Simulation summary

Formula  Symmetry  System  Method  Remark  Result  experiment
K$_2$CuAuCl$_6$  I4/mmm  +0.5% equibiaxial strain in (001)  HSE06  -  cell volume per atom 27.7 Å³/atom  -
Pt$_2$Cu$_2$Mn  R-3m  -  r2SCAN+rVV10  not the ground state  heat of formation -0.05 eV per atom  -
MnIr$_4$Ge$_6$  I-42m  constrained to the MnCo$_4$Ge$_6$ lattice  GAM  -  theoretical bandgap 0.00 eV  -
ScBi$_3$Al$_2$O$_9$  C2/m  -  PBEsol  -  theoretical bandgap 1.50 eV  -
CsTlZn$_2$Sb$_2$  P-3m1  -  r2SCAN  -  theoretical bandgap 0.69 eV  -
Hg$_2$Cd$_2$S$_3$Te  Cm  -  SevenNet-l3i5 (machine-learned potential)  without LO-TO splitting  highest Γ-point phonon frequency 259 cm^-1  -
Cd$_3$BeS$_2$Te$_2$  Pmm2  -  r2SCAN  -  theoretical bandgap 1.06 eV  -
W$_3$Se$_4$  P6$_3$/m  constrained to the Nb$_3$Se$_4$ lattice  HSE06  doubtful: the average over energy may be far from the value at the Fermi level itself, and can even change the other way  near-Fermi-level density of states (DOS, window half-width ≈ 0.4 eV) 0.449 states/eV per atom  -
Ba3SrTa2O9  P63/m  +0.8% biaxial strain in the (0001) plane  SevenNet-l3i5 (machine-learned potential)  -  E(ε) − E(0) 1.067 meV atom⁻¹; mean in-plane stress σ$_∥$ (positive = tensile) 1.244 GPa  -
ordered Ti$_5$Ta$_{0.5}$Nb$_{0.5}$  C2/m  +2.4% equibiaxial strain in (001)  r2SCAN  -  lattice parameter a 8.364 angstrom; unit cell dimension b 8.385 angstrom; cell length c 6.370 angstrom; D$_{calc}$ 5.923 g cm⁻³; average distance from each atom to its closest neighbor 2.879 angstrom; shortest bond length from Ta to its first coordination sphere 2.901 angstrom  -
AlTaNi$_2$  P4/mmm  -  SevenNet-l3i5 (machine-learned potential)  -  cell volume per atom 13.2 Å³/atom  -
LuAlB$_2$O$_6$  R-3  -  HSE06  -  cell volume per atom 9.5 Å³/atom  -
Nb2Cu3Ti  P63/mmc  -  MACE-MPA-0 (machine-learned potential)  -  minimum optical phonon frequency ω$_{min}$ at the Γ point (imaginary modes negative) 73.78 cm^-1  -
B2 MnPd  -  -  SevenNet-l3i5 (machine-learned potential)  not the ground state  cell volume per atom 15.3 Å³/atom  volume = 15.63 Å³/atom (diffraction)
Co4PdCu  P-6  -  LDA  -  c$_{13}$ 152.4 GPa; c$_{33}$ 416.3 GPa; c$_{44}$ 80.42 GPa; maximum site-projected spin moment 1.683 Bohr magnetons; E$_{MCA}$ (positive: easy axis, negative: easy plane) 0.042 meV atom⁻¹; magnetocrystalline anisotropy energy density (positive for an easy axis) 0.611 MJ/m³  -
KNp$_2$Te$_6$  Immm  -  PBEsol  -  spin polarisation near the Fermi level 92.89 %; maximum site-projected spin moment 3.467 Bohr magnetons  -
Al3Pd2U  P6/mmm  -  PBEsol  not the ground state  net spin moment 0.36 μ_B/atom  -
MnAu$_2$Ag$_6$  P-1  -  SevenNet-l3i5 (machine-learned potential)  without LO-TO splitting  highest Γ-point phonon frequency 163 cm^-1  -
ScTi$_2$NiO$_6$  R3  -  r2SCAN  -  cell volume per atom 10.6 Å³/atom  -
TiMn$_2$Ga  Fm-3m  -  r2SCAN+SOC  doubtful  net spin moment 1.21 μ_B/atom  -
MgGaSiN3  Cc  +1% biaxial strain in the (001) plane  HSE06  -  longest Si bond length in the first coordination shell 1.773 angstrom; perpendicular strain ε$_⊥$ along the (001) normal -0.614 %  -
Sr$_4$Zr$_4$O$_{11}$  Amm2  -  r2SCAN  -  average electron effective mass 0.65 m_0  -
B2 TiPd  -  external pressure of 2.5 GPa  MACE-MPA-0 (machine-learned potential)  -  cell volume per atom 15.8 Å³/atom  TiPd (Pm-3m) at ambient pressure: volume = 16.08 Å³/atom (diffraction)
RbBrI$_6$  R-3m  -  HLE16  doubtful  real refractive index (589 nm) 3.514; Im(ñ) at 589 nm 0.703  -